First-principles data

| compound | space group | case | functional | remark | calculated bandgap [eV] | measured |
|---|---|---|---|---|---|---|
| rhombohedral Ga3AlN3P | #160 | - | HISS | - | 1.4 | - |
| cooperite (PtS) | - | [110], [001] shear strain component = +1.5% | HSE | - | 1.6 | unstrained PtS (P42/mmc): optical gap = 0.8 eV (300 K, direct) |
| orthorhombic Sn3HfO8 | #65 | - | GGA-PBEsol | - | 1.9 | - |
| NbIr | Cmcm | - | HSE | - | 0.0 | NbIr (phase not stated): band gap = 0 eV (a metal, no gap) |
| monoclinic SnCl3 | #12 | at a pressure of 8 GPa | DFT-LDA | doubtful: the cells may differ in a second way, such as a distortion that only some of them made, so their differences needn't come from the stated change | 1.4 | - |
| 2H β-GaSe | - | at a pressure of 0.5 GPa | HSE06+D3(BJ) | - | 1.9 | GaSe (P63/mmc) at ambient pressure: band gap = 2.0 eV |
| wurtzite ZnTe | P63mc | -1.2% biaxial strain in the (0001) plane | r²SCAN | - | 1.8 | ZnTe (P63mc): band gap = 2.3 eV (nanostructure, micro-photoluminescence of single nanowires at room temperature) |
| wurtzite CdSe | P63mc | - | B1WC | - | 1.5 | band gap = 1.74 eV (hexagonal) |